Computed values

[MACE-MPA-0 (machine-learned potential)] Fe9Co7 (space group Pm-3m), -1.6% strain applied along the [110] axis: volume = 11.6 Å³ per atom
[PBEsol] NbV3O8 (space group Pmmm), +4.5% shear deformation between [100] and [010]: density of states within about 0.4 eV of the Fermi level = 0.546 states/eV per atom, spin polarisation near the Fermi level = 79.11 %, largest spin moment on one atom = 1.003 μB, energy relative to the unstrained cell = 7.213 meV/atom, shear stress = 4.989 GPa
[r2SCAN] Ti2Al3C4 (space group P63/mmc), constrained to the Zr2Al3C4 lattice: mean distance to the nearest neighbour = 2.105 Å, mean distance from the Ti site to its 6 nearest neighbours = 2.358 Å
[PBEsol] HgCuO (space group Cmme): lowest optical phonon at the zone centre (negative if imaginary) = -209.8 cm⁻¹
[PBE] SbGaN2 (space group P3m1) (remark: without LO-TO splitting): highest zone-center phonon frequency = 634 cm⁻¹
[PBEsol] MgCo4O8 (space group R3m): formation energy = -1.26 eV per atom
[rigid-ion Morse (force field)] bronze-phase titania, (100) biaxial strain, ε∥ = +1.5%, ε⊥ = 0 (remark: doubtful: it relaxed to a cell whose proportions differ from the given one's by over 8%): energy relative to the unstrained cell = 6.383 meV/atom, mean in-plane stress, positive in tension = 5.270 GPa
[LDA] zinc-blende SiGe (space group F-43m), +2% uniaxial strain along [111], other dimensions held (remark: doubtful: the k-points may have missed a band edge, or a crossing of bands): mean electron effective mass = 0.28 electron masses
[PET-MAD-S 1.6 (machine-learned potential)] ordered In0.6Ga0.4P (space group I-4m2), +1.2% strain applied along the [100] axis: energy relative to the unstrained cell = 1.072 meV/atom, uniaxial stress, positive in tension = 1.218 GPa
[PBE] MgZnPI (space group P3m1), at 2 GPa: mean electron effective mass = 0.20 electron masses
[PBEsol] In2GaAlP4 (space group Pm): formation energy = -0.33 eV per atom
[r2SCAN] Sn3PtS8 (space group R-3m): mean electron effective mass = 0.49 electron masses
[AM05] wurtzite AlN (space group P63mc), +1.5% biaxial strain in the (0001) plane: volume = 10.7 Å³ per atom [measured: unstrained AlN (P63mc): volume = 10.43 Å³/atom (diffraction)]
[PBEsol] dolomite-type BaB2TiO6 (space group R-3): formation energy = -2.86 eV per atom
[PBEsol] CrVO4-type titanium orthosilicate: density = 3.545 g/cm³, mean distance to the nearest neighbour = 1.672 Å, lattice constant a = 5.318 Å, lattice constant b = 7.968 Å, lattice constant c = 6.188 Å, shortest distance from Ti to another atom = 1.853 Å
[PBEsol] K2NiF4-type SRO214, -4.5% (001) biaxial strain: density of states within about 0.2 eV of the Fermi level = 0.336 states/eV per atom, energy relative to the unstrained cell = 76.62 meV/atom, mean in-plane stress, positive in tension = -22.95 GPa
[PET-MAD-S 1.6 (machine-learned potential)] wurtzite indium(III) antimonide (space group P63mc), wurtzite starting geometry: shear modulus (Hill average) = 20.38 GPa, Young's modulus (Hill average) = 52.92 GPa, elastic constant C11 = 73.36 GPa, elastic constant C12 = 32.33 GPa, elastic constant C13 = 23.88 GPa, elastic constant C33 = 86.33 GPa [measured: InSb (zincblende, F-43m): shear modulus = 24.2 GPa (isotropic polycrystal average), Young's modulus = 61.9 GPa (isotropic polycrystal average)]
[PBE] NbReCo2P2 (space group Pmn21): density = 10.30 g/cm³, mean distance to the nearest neighbour = 2.267 Å, lattice constant a = 3.738 Å, lattice constant b = 5.834 Å, lattice constant c = 6.783 Å, mean distance from the Nb site to its first shell of neighbours = 2.438 Å
[r2SCAN] HfW (space group Cmmm): volume = 18.2 Å³ per atom
[PBEsol] Ti2MoAl5 (space group Pmm2): formation energy = -0.33 eV per atom
[WC] Cr2Br5 (space group C2/c): net magnetic moment = 1.00 μB per atom
[LDA (VWN)] BaAlSiH (space group P3m1), +0.5% biaxial strain in the (0001) plane (remark: doubtful): hole mass (harmonic mean over directions) = 0.709 m_e
[AM05] Heusler Cu2CoSn (remark: not the ground state; doubtful: it includes the strain energy of another functional's geometry): formation energy = 0.19 eV per atom
[SevenNet-l3i5 (machine-learned potential)] OsCoSb4 (space group P2/m), -1% (001) biaxial strain: volume = 20.9 Å³ per atom
[PBE+U] Li4TiNi3O8 (space group C2/m): net magnetic moment = 0.25 μB per atom
[r2SCAN+D3(BJ)] W3NbS4Te4 (space group P3m1), -1.2% biaxial strain in the (0001) plane: lattice constant a = 3.342 Å, lattice constant c = 26.35 Å, density = 8.361 g/cm³, mean distance to the nearest neighbour = 2.528 Å, shortest distance from W to its first shell of neighbours = 2.424 Å, longest distance from W to its first shell of neighbours = 2.711 Å
[PET-OMAD-S (machine-learned potential)] RbCdSb (space group P4/nmm): elastic constant C44 = 9.07 GPa, Poisson's ratio (Hill average) = 0.264, longitudinal speed of sound in a polycrystal = 2.579 km/s, transverse speed of sound in a polycrystal = 1.460 km/s, elastic Debye temperature = 150.7 K
[MS2] copper(II) oxide (space group P42/mmc): density of states within about 0.2 eV of the Fermi level = 0.524 states/eV per atom, mean Fermi velocity = 3.190 10⁵ m/s
[PBE] CaRuO2Se (space group P4/mmm), at 5 GPa (remark: doubtful): spin polarisation near the Fermi level = 16.41 %, largest spin moment on one atom = 0.354 μB
[PBEsol] LuIn3 (space group Pm-3m): lattice constant a = 4.510 Å, density = 9.400 g/cm³, mean distance to the nearest neighbour = 3.189 Å, shortest distance from Lu to its first shell of neighbours = 3.189 Å, longest distance from Lu to its first shell of neighbours = 3.189 Å [measured: a = 4.553 Å (diffraction)]
[PBEsol] zinc-blende ZnS (space group F-43m), +1% strain applied along the [111] axis: calculated smallest direct gap = 2.038 eV [measured: unstrained ZnS (zincblende, F-43m): band gap = 3.66 eV (300 K)]
[LDA] CuAl2 (space group Cmcm): density of states within about 0.2 eV of the Fermi level = 0.333 states/eV per atom